First-principles data

Q: What does r2SCAN give for BaAu2Pb2 (I4/mmm) (non-spin-polarized)?
A: The formation energy is -0.49 eV per atom.

Task: estimate the r2SCAN result for rutile ZnF2 (P42/mnm).
Answer: magnetic moment 0.00 μB per atom

Task: estimate the r2SCAN result for BaHgSn (P63/mmc).
Answer: volume 34.2 Å³ per atom
Measurements on it find a volume of 33.17 Å³/atom (diffraction).

Task: estimate the r2SCAN+rVV10 result for K2NiO3 (Cmcm).
Answer: formation energy -1.26 eV per atom

Task: estimate the r2SCAN result for SrCuAs (P63/mmc).
Answer: formation energy -0.94 eV per atom

Q: What does r2SCAN give for Hf2MnNi (Fm-3m)?
A: The density is 12.44 g/cm³, the energy above competing phases is 127 meV/atom, the cohesive energy is 5.35 eV/atom and the states at Fermi level is 0.50 per eV per atom.

Task: estimate the PBE result for TaNbSi (P4/mbm).
Answer: formation energy -0.58 eV per atom

Q: What does PBE give for Na4LiIBr4 (Cmc21)?
A: The magnetic moment is 0.00 μB per atom.

Task: estimate the r2SCAN result for WC-type MoP.
Answer: density 7.31 g/cm³, cohesive energy 5.22 eV/atom and states at Fermi level 0.37 per eV per atom
Experimentally, it has a density of 7.34 g/cm³ (hexagonal, 298 K).

Q: What does r2SCAN give for PaPtGe (P-6m2)?
A: The magnetic moment is 0.00 μB per atom.

Task: estimate the r2SCANh result for Li5Lu5Mg2O12 (P42/nmc).
Answer: theoretical least direct gap 5.55 eV, density 7.03 g/cm³ and energy above competing phases 32 meV/atom

Task: estimate the r2SCAN+U result for NiMnF6 (R-3).
Answer: density 4.12 g/cm³ and energy above competing phases -75 meV/atom

Q: What does r2SCAN give for KLi3I4 (I-42m)?
A: The theoretical band gap is 4.55 eV.

Q: What does r2SCAN+rVV10 give for Mn2Sc7S10 (C2/m)?
A: The volume is 18.2 Å³ per atom.

Q: What does r2SCAN+rVV10 give for KFeO(TeO3) (P3)?
A: The volume is 14.8 Å³ per atom.

Q: What does HSE06 give for BaPb(BO3)2 (R-3)?
A: The theoretical band gap is 3.64 eV.

Task: estimate the r2SCAN result for Ti3Ni3SiP2 (P-62m).
Answer: shear modulus 112 GPa and Young's modulus 282 GPa

Task: estimate the r2SCAN result for Li2Pd3As2O12 (P-1).
Answer: density 5.29 g/cm³, energy above competing phases 25 meV/atom and cohesive energy 4.00 eV/atom

Q: What does HSE06 give for Li2SrP4O12 (P1)?
A: The formation energy is -2.47 eV per atom.

Q: What does r2SCAN give for Na2CN2 (C2/m)?
A: The volume is 12.8 Å³ per atom.

Task: estimate the r2SCAN+U result for LiNi2FeO4 (I-4m2).
Answer: magnetic moment 0.00 μB per atom

Task: estimate the r2SCAN result for ThZrPt2Sn2 (R3m).
Answer: magnetic moment 0.00 μB per atom

Task: estimate the r2SCAN result for LiY2S2F3 (P4mm).
Answer: magnetic moment 0.00 μB per atom

Q: What does r2SCAN+U give for Li3Co4O8 (R-3m)?
A: The density is 4.98 g/cm³ and the energy above competing phases is 18 meV/atom.